Simulation summary

We ran PET-OMat-S (machine-learned potential) on orthorhombic ZrGeSi in F222 and found that its formation energy is -0.55 eV/atom.

When tetragonal BaO2 in I4/mmm (-2% biaxial strain in the (110) plane) is calculated with vdW-DF-cx, the energy relative to the unstrained cell is 7.417 meV/atom and the mean in-plane stress, positive in tension is -3.813 GPa.

When tetragonal HfZrO<sub>4</sub> in P-4m2 (ε<sub>biax</sub> = +1% in the (110) plane) is calculated with DFT (PBE), the strain normal to the (110) plane is -0.397 %.

We ran DFT (PBEsol) on layered hexagonal AlN in P6<sub>3</sub>/mmc (10 GPa) and found that its bulk modulus is 255 GPa. In the lab, AlN (wurtzite, P63mc) at ambient pressure shows a bulk modulus of 209.5 GPa (derived from measured elastic constants).

We ran CHGNet 0.3.0 (machine-learned potential) on trigonal SiC in P3m1 and found that its volume is 10.5 Å³/atom. In the lab, SiC (R3m) shows a volume of 10.36 Å³/atom (diffraction).

When trigonal Hg<sub>3</sub>STe<sub>2</sub> in P3m1 is calculated with DFT (PBEsol), the formation energy is -0.15 eV/atom.

We ran Stillinger-Weber (force field) on trigonal Cd<sub>4</sub>Hg<sub>2</sub>S<sub>5</sub>Te in P3m1 and found that its shear modulus (Hill average) is 30.43 GPa, its Young's modulus (Hill average) is 78.01 GPa, its elastic constant C11 is 101.8 GPa, its elastic constant C12 is 37.71 GPa, its elastic constant C13 is 37.22 GPa and its elastic constant C33 is 108.5 GPa.

We ran WC on monoclinic PtNiGeSi in Pm and found that its formation energy is -0.51 eV/atom.

When cubic MnZn<sub>4</sub> in Im-3m is calculated with DFT (PBE) (remark: not the ground state), the largest spin moment on one atom is 2.770 μB.

When orthorhombic InGaP<sub>2</sub> in Pmmn is calculated with GFN1-xTB (tight binding), the volume is 19.0 Å³/atom.

We ran revPBE on fcc LaH<sub>3</sub> (uniaxially strained by +1% along [110]) and found that its lowest optical phonon at the zone centre (negative if imaginary) is 248.4 cm⁻¹.

We ran DFT (PBE) on BaSrHf2O6 in Fm-3m and found that its volume is 14.6 Å³/atom.

We ran DFT (r2SCAN) on Zr5NbC3N3 in P3m1 (remark: doubtful: it includes the strain energy of another functional's geometry) and found that its formation energy is -1.48 eV/atom.

When orthorhombic In<sub>3</sub>P<sub>2</sub>Sb in C222<sub>1</sub> is calculated with vdW-DF-cx, the energy relative to the I-4m2 order is -10.24 meV/atom.

When monoclinic MgZnSe<sub>2</sub> in Cm (ε<sub>biax</sub> = -1.6% in the (100) plane) is calculated with HSE06@PBE, the computed band gap is 2.99 eV.

We ran DFT (PBEsol) on ferroelectric LiTaO<sub>3</sub> (ε<sub>biax</sub> = -3% in the (0001) plane) and found that its strain normal to the (0001) plane is 1.966 %.

We ran DFT (PBEsol) on a free-standing 2D crystal of CdMnCl<sub>4</sub> (biaxially strained in plane by +2.4%) and found that its computed band gap is 1.85 eV.

When a sheet of SnGeSb4Te8 (+2% uniaxial strain along a shortest lattice vector) is calculated with DFT (PBE), the electron affinity is 4.37 eV.

We ran DFT-LDA on rhombohedral TiWVC<sub>2</sub> in R3m (ε<sub>biax</sub> = +3.6% in the (0001) plane) and found that its density of states within about 0.2 eV of the Fermi level is 0.424 states/eV per atom.

When monoclinic Sn<sub>2</sub>GeSiO<sub>8</sub> in P2/m is calculated with MACE-MPA-0 (machine-learned potential), the shear modulus (Hill average) is 113.2 GPa and the Young's modulus (Hill average) is 286.5 GPa.

We ran DFT (PBE) on orthorhombic GaAlO<sub>3</sub> in Pmn2<sub>1</sub> and found that its volume is 14.6 Å³/atom.

We ran MACE-MPA-0 (machine-learned potential) on orthorhombic MgZnO<sub>2</sub> in Pmn2<sub>1</sub> (uniaxial strain ∥ [001]: +3%, transverse dimensions constant) and found that its energy relative to the unstrained cell is 6.164 meV/atom and its uniaxial stress, positive in tension is 5.349 GPa.

We ran r2SCAN+rVV10 on monoclinic AuCu<sub>3</sub>Sn<sub>4</sub> in C2 (ε<sub>biax</sub> = +1% in the (001) plane) and found that its density of states within about 0.4 eV of the Fermi level is 0.313 states/eV per atom.

We ran HSE06@PBE on a free-standing 2D crystal of Mo<sub>3</sub>S<sub>4</sub>Se<sub>2</sub> (remark: doubtful) and found that its electron affinity is 3.76 eV.

When orthorhombic Cd<sub>2</sub>HfO<sub>4</sub> in Pbam is calculated with hybrid DFT (HSE06), the computed smallest direct gap is 2.816 eV.

When monoclinic In<sub>2</sub>GeSiO<sub>7</sub> in Cm is calculated with DFT (r2SCAN) (remark: doubtful), the hole mass (harmonic mean over directions) is 1.882 m_e.

When hexagonal HfN in P6<sub>3</sub>/mmc (uniaxial strain ∥ [0001]: +3.6%, transverse dimensions constant) is calculated with MACE-MPA-0 (machine-learned potential) (remark: without LO-TO splitting), the highest zone-center phonon is 508 cm-1.

When monoclinic InAlSb<sub>2</sub> in Cm (uniaxially strained by +2% along [001]) is calculated with DFT (PBEsol), the longest distance from Sb to its first shell of neighbours is 2.841 Å and the mean transverse strain is -0.609 %.

We ran DFT (PBE) on Mn in Im-3m (remark: doubtful: it includes the strain energy of another functional's geometry) and found that its energy relative to the P4132 structure is 101.1 meV/atom.

When a free-standing 2D crystal of InS (lattice fixed to that of InSe) is calculated with hybrid DFT (HSE06), the electron affinity is 4.79 eV.

We ran DFT-LDA on orthorhombic WPbSi<sub>2</sub>O<sub>8</sub> in Pmmm (7.5 GPa) and found that its density of states within about 0.4 eV of the Fermi level is 0.308 states/eV per atom.

When cubic Mn<sub>3</sub>AlC in Pm-3m (in the ferromagnetic phase) is calculated with DFT (PBE), the magnetic moment is 0.78 μB/atom. In the lab, Mn3AlC (cubic perovskite, Pm-3m) shows a saturation moment per atom of 0.75 μB.